DFT results

[DFT (PBEsol)] zinc blende BeSe [F-43m], at a pressure of 20 GPa: atomic volume = 14 A^3/atom
[DFT (r2SCAN)] ZrTiP2O [C2/m]: atomic volume = 17 A^3/atom
[PET-MAD-S 1.6 (machine-learned potential)] cubic InAl3As4 [P-43m]: atomic volume = 24 A^3/atom
[SevenNet-0 (machine-learned potential)] tetragonal LiIn3Sb2Te2 [P-4m2]: atomic volume = 35 A^3/atom
[PET-OMAD-S (machine-learned potential)] orthorhombic Al2B3N4As [Imm2]: atomic volume = 9 A^3/atom
[DFT (PBEsol)] hcp Hf [P63/mmc]: atomic volume = 22 A^3/atom; vs experiment: volume = 22.38 Å³/atom (diffraction)
[DFT (PBEsol)] orthorhombic Ti2In [Cmcm]: atomic volume = 18 A^3/atom
[BEEF-vdW] cubic MgZn7Si4 [P-43m]: atomic volume = 18 A^3/atom
[DFT (PBEsol)] LaGa6Zn [P4/mmm]: atomic volume = 19 A^3/atom
[PET-OMAD-S (machine-learned potential)] strontiofluorite (SrF2), Pnma symmetry before optimization: atomic volume = 16 A^3/atom; vs experiment: volume = 15.54 Å³/atom (diffraction)
[DFT (LDA)] Sn3Ge4S3Se4 [R3m]: atomic volume = 22 A^3/atom
[hybrid DFT (HSE06)] rhombohedral InGa4P3As2 [R3m], uniaxial strain ε = +0.5% along [11-20]: atomic volume = 23 A^3/atom